compound & space group & experiment & method & volume [Å³ per atom] \\
\hline
AgFe2Cl8 & C2/m & - & r²SCAN+U & 29.6 \\
NbO2 & I41/a & - & DFT-r2SCAN & 11.7 \\
orthorhombic BaBiO$_{2}$Br & Cmcm & - & DFT-PBE & 24.2 \\
tetragonal PdTl$_{5}$Pb$_{2}$ & I4/m & - & DFT-PBEsol & 27.1 \\
orthorhombic YPt$_{2}$Ga$_{3}$ & Cmmm & - & DFT-r2SCAN & 17.5 \\
UO2Cl & Cmcm & - & DFT-r2SCAN & 20.0 \\
orthorhombic NiCoCl$_{4}$ & Imma & - & r²SCAN+U+rVV10 & 20.3 \\
triclinic Li$_{2}$CuRe$_{3}$O$_{12}$ & P-1 & - & DFT-r2SCAN & 33.3 \\
trigonal LiMnCrF$_{6}$ & P-31c & - & DFT-r2SCAN & 11.1 \\
tetragonal CsCuBr$_{3}$ & I4/mcm & CsCuBr3 (C2221): volume = 30.98 Å³/atom (diffraction) & r²SCAN+rVV10 & 29.5 \\
hexagonal CsNiBr$_{3}$ & P6$_{3}$/mmc & volume = 29.66 Å³/atom (100 K, diffraction) & DFT-r2SCAN & 31.1 \\
cubic GdHg & Pm-3m & volume = 25.72 Å³/atom (diffraction) & DFT-r2SCAN & 26.0 \\
Na2Ag2SnS4 & Ibam & - & r²SCAN+rVV10 & 23.0 \\
rhombohedral LiScS$_{2}$ & R-3m & - & DFT-PBE & 18.0 \\
hexagonal SrFe$_{5}$NbO$_{11}$ & P6$_{3}$mc & - & r²SCAN+U & 11.3 \\
rhombohedral Ti$_{5}$B$_{2}$C$_{4}$ & R-3m & - & DFT-PBE & 9.8 \\